Calculated properties

| Compound | Symmetry | Case | Method | Remark | Result | lab value |
|---|---|---|---|---|---|---|
| GaInAl2N4 | P4/mmm, tetragonal | at 2 GPa | AM05 | - | effective mass of electrons 0.26 m_e | - |
| MgZn2SSe2 | P-3m1, trigonal | - | PET-OMat-S (machine-learned potential) | - | G_H 34.34 GPa; E_VRH 87.32 GPa; elastic tensor component C11 109.0 GPa; elastic tensor component C12 43.13 GPa; elastic tensor component C13 37.14 GPa; elastic tensor component C33 120.4 GPa | - |
| zincblende gallium mononitride | - | - | DFT-PBEsol | doubtful: it includes the strain energy of another functional's geometry | relative energy vs. the wurtzite polymorph 6.03 meV atom⁻¹ | - |
| cubic perovskite potassium lead tribromide | - | - | DFT-PBEsol | - | bulk modulus B_0 22 GPa | - |
| Sc4O3S3 | P2/m | - | DFT-r2SCAN | - | distance from oxygen to the closest atom in its first coordination shell 2.085 Å; maximum first-shell O–neighbour separation r_max 2.315 Å | - |
| rutile GeO2 | P42/mnm | at 9 GPa | DFT (LDA) | - | average ε_∞ 4.261; isotropically averaged refractive index n(λ → ∞) 2.064; linear birefringence (e-ray index minus o-ray index) 0.079 | GeO2 (P42/mnm) at ambient pressure: electronic permittivity = 4.1 (in the basal plane); GeO2 (crystalline, 6-coordinated Ge, P42/mnm) at ambient pressure: refractive index = 2.016 (at 589 nm, mean over crystal directions if anisotropic); GeO2 (hexagonal, P3121) at ambient pressure: size of the birefringence = 0.04 |
| ordered In0.5Al0.5Sb | Cm, monoclinic | - | DFT-PBE | - | enthalpy of formation 0.04 eV atom⁻¹ | - |
| Ge7C | P3m1 | +0.8% biaxial strain in the (0001) plane | GFN1-xTB (tight binding) | - | average DOS within approximately ±0.2 eV of the Fermi level 0.161 states/eV per atom; strain energy 1.554 meV atom⁻¹; average in-plane normal stress (+ tensile, − compressive) 1.347 GPa | - |
| ScBAs2 | Cm, monoclinic | +1.5% biaxial strain in the (001) plane | DFT-PBE | - | cell parameter a 15.64 Å; cell parameter along the b axis 3.498 Å; lattice parameter c 8.192 Å; density ρ 4.774 g/cm3; nearest-neighbor distance averaged over all atoms 2.249 Å; distance from scandium to the closest atom in its first coordination shell 2.548 Å | - |
| MnGaSe2Cl | P2/m, monoclinic | - | DFT (LDA) | not the ground state | total magnetic moment per atom 0.92 μ_B/atom | - |
| AuTe2I | Pmma | -2% biaxial strain in the (001) plane | DFT-PBEsol | - | cell parameter a 12.14 Å; cell parameter along the b axis 3.998 Å; lattice parameter c 4.834 Å; density ρ 8.193 g/cm3; nearest-neighbor distance averaged over all atoms 2.830 Å; distance from iodine to the closest atom in its first coordination shell 3.252 Å | AuTe2I (Pmma): a = 12.579, b = 4.056, c = 4.741 Å (diffraction, on the paper's own axes) |
| Bi2Te2S | - | 2D slab | HSE06@PBE | doubtful | IP 5.72 eV | - |
| Ag4Cr3AlO8 | C2/m, monoclinic | - | PBE+U | - | enthalpy of formation -1.72 eV atom⁻¹ | - |
| Na3VO4 (trisodium orthovanadate) | I-42m, tetragonal | on the lattice of Ag3VO4 | DFT-PBE | - | hole effective mass (harmonic mean over directions) 5.401 m_e | - |
| wurtzite zinc monoselenide | P63mc, hexagonal | - | DFT-PBEsol | without LO-TO splitting | highest-frequency Γ mode without LO–TO splitting 214 cm-1 | ZnSe (zincblende, F-43m): highest zone-centre phonon = 207 cm⁻¹ (Raman scattering) |
| InVO4 | Cmcm | - | rSCAN | doubtful: it includes the strain energy of another functional's geometry | enthalpy of formation -2.28 eV atom⁻¹ | - |
| cubic perovskite yttrium monoaluminate | - | at 2.5 GPa | DFT-PBEsol | - | atomic volume 9.9 A^3/atom | YAlO3 (P63/mmc) at ambient pressure: volume = 12.34 Å³/atom (diffraction) |
| GeSc2SeTe3 | Imm2, orthorhombic | - | DFT-PBE | - | enthalpy of formation -0.89 eV atom⁻¹ | - |
| Rb2MnTe2 | Ibam | -1.5% biaxial strain in the (001) plane | PBEsol+U | - | total magnetic moment per atom 1.00 μ_B/atom | - |
| CdGeO2 | P4mm, tetragonal | at 1 GPa | r2SCAN+rVV10 | - | hole effective mass (harmonic mean over directions) 0.911 m_e | - |
| FeCo3 | P4/mmm, tetragonal | +2% biaxial strain in the (001) plane, other dimensions held | rev-vdW-DF2 | - | average DOS within approximately ±0.2 eV of the Fermi level 1.110 states/eV per atom; ⟨v_F⟩ 3.132 10⁵ m/s; spin polarization near the Fermi level -64.83 %; max. atomic spin moment m_s 2.485 μB | - |
| AlB3N4 | Imm2, orthorhombic | at 8 GPa | GFN1-xTB (tight binding) | - | atomic volume 8.9 A^3/atom | - |
| Zr2AgCuSi4 | P-4m2 | +0.5% uniaxial strain along [110] | DFT-PBEsol | - | atomic volume 15.9 A^3/atom | - |
| LiIn3 | Pm-3m, cubic | on the lattice of YIn3 | DFT-PBE | - | bulk modulus B_0 26 GPa | - |
| Ni6BSi2 | P-62m, hexagonal | -0.8% uniaxial strain along [0001] | PET-MAD-S 1.6 (machine-learned potential) | - | atomic volume 10.0 A^3/atom | unstrained Ni6BSi2 (P-62m): volume = 10.38 Å³/atom (diffraction) |
| BeTe | Fm-3m | - | SCAN | - | average DOS within approximately ±0.2 eV of the Fermi level 0.292 states/eV per atom; ⟨v_F⟩ 7.166 10⁵ m/s; energy difference ΔE with respect to the zincblende phase 567.5 meV atom⁻¹ | - |
| Ti4Si3Ge | P2/m | -1% biaxial strain in the (001) plane | DFT-PBE | - | atomic volume 14.9 A^3/atom | - |
| SiGe | I-4m2 | - | DFT-PBEsol | - | enthalpy of formation 0.23 eV atom⁻¹ | - |
| defect pyrochlore CsW2O6 | - | +2% biaxial strain in the (001) plane | SevenNet-0 (machine-learned potential) | - | atomic volume 16.5 A^3/atom | - |
| BaHfGe2Cl | Cc, monoclinic | - | DFT-PBE | - | theoretical energy gap 0.00 eV | - |
| Si4Ge3C | P-43m, cubic | +2% biaxial strain in the (111) plane | PET-OMat-S (machine-learned potential) | - | atomic volume 19.0 A^3/atom | - |
| SrCaZr2O6 | P4/mmm, tetragonal | - | DFT-PBEsol | doubtful: it includes the strain energy of another functional's geometry | enthalpy of formation -3.40 eV atom⁻¹ | - |